crystal & space group & experiment & functional & volume [Å³ per atom] \\
\hline
MnO2 & Fd-3m & MnO2 (P42/mnm): volume = 9.25 Å³/atom (diffraction) & DFT (PBE) & 11 \\